Crystal & Symmetry & System & Method & Remark & Result & observed \\
\hline
Ta2Nb3As5 & C2/m & at 3 GPa & DFT (PBEsol) & - & volume 18 Å3/atom & - \\
ordered ZnGe$_{0.5}$Si$_{0.5}$N$_{2}$ & Pc, #7 & -1.5% strain along the [001] axis, no transverse cell relaxation & PET-OMat-S (machine-learned potential) & - & energy difference ΔE with respect to the unstrained lattice 2.412 meV per atom; σ$_{uniaxial}$ (tensile > 0) -4.660 GPa & - \\
Ti2SiGe & P21/m & +1% biaxial strain in the (001) plane, other dimensions held & DFT (PBEsol) & - & mean distance to the closest neighbouring atom 2.521 Å; distance from silicon to the closest atom in its first coordination shell 2.411 Å; longest center-to-vertex distance in the Si coordination polyhedron 2.846 Å & - \\
TlCsBrF$_{2}$ & Imm2, #44 & - & PET-MAD-S 1.6 (machine-learned potential) & - & lowest optical-branch frequency at the BZ center (negative for an imaginary mode) -42.24 cm⁻¹ & - \\
AlCuAsBr & I2$_{1}$2$_{1}$2$_{1}$, #24 & (001) biaxial strain, ε = -1.6% & DFT (PBE) & - & energy difference ΔE with respect to the unstrained lattice 3.364 meV per atom; mean in-plane stress (negative in compression) -1.278 GPa & - \\
defect chalcopyrite Ga$_{2}$ZnTe$_{4}$ & - & - & HSE06@PBE & - & calculated energy gap 1.7 eV & band gap = 1.35 eV (defect chalcopyrite, 298 K, structure uncertain) \\
LiLaTi2O6 & I-42m & - & DFT (PBEsol) & doubtful & harmonic mean of the directional hole effective masses 2.283 mₑ & - \\
Pb6S5Se & P-3m1 & +4.5% biaxial strain in the (0001) plane, other dimensions held & CHGNet 0.3.0 (machine-learned potential) & - & energy difference ΔE with respect to the unstrained lattice 29.14 meV per atom; mean in-plane stress (negative in compression) 3.685 GPa & - \\
Zn$_{2}$CdS$_{3}$ & P6$_{3}$mc, #186 & - & DFT (PBEsol) & - & unit-cell parameter a 3.878 Å; lattice parameter c 19.30 Å; D$_{calc}$ 4.484 g/cm³; mean distance to the closest neighbouring atom 2.350 Å & - \\
BiSb$_{5}$Se$_{2}$Te$_{7}$ & - & nanosheet & r2SCAN meta-GGA & - & CBM effective mass 0.13 mₑ & - \\
Y$_{2}$Si$_{2}$O$_{5}$Se$_{2}$ & I4/mmm, #139 & under an applied pressure of 4 GPa & DFT (PBEsol) & - & unit-cell parameter a 3.515 Å; lattice parameter c 23.85 Å; D$_{calc}$ 5.320 g/cm³; mean distance to the closest neighbouring atom 2.027 Å; average distance from the Si site to its 5 nearest neighbors 1.770 Å & - \\
Zn$_{2}$La & P6/mmm, #191 & under an applied pressure of 4 GPa & CHGNet 0.3.0 (machine-learned potential) & doubtful: it relaxed to a cell whose proportions differ from the given one's by over 8% & volume 22 Å3/atom & Zn2La (Imma) at ambient pressure: volume = 23.00 Å³/atom (diffraction) \\
ordered HfSiSe$_{0.5}$S$_{0.5}$ & P4mm, #99 & ε_[001] = +1.5%, uniaxial & rev-vdW-DF2 & - & volume 17 Å3/atom & - \\
zinc-blende AlP & F-43m & - & PBEsol+D3(BJ) & - & average ε$_{∞}$ 8.336; directionally averaged long-wavelength refractive index 2.887; n$_{e}$ − n$_{o}$ 0.000 & electronic permittivity = 7.54, refractive index = 3 (zincblende, at 500 nm) \\
ZnSnPCl & - & nanosheet & r2SCAN meta-GGA & - & calculated lowest direct band-gap energy E$_{dir}$ 0.635 eV & - \\
BiCo$_{2}$LiO$_{4}$ & P4/nmm, #129 & - & PBE+U & - & total magnetic moment per atom 0.0 μB per atom & - \\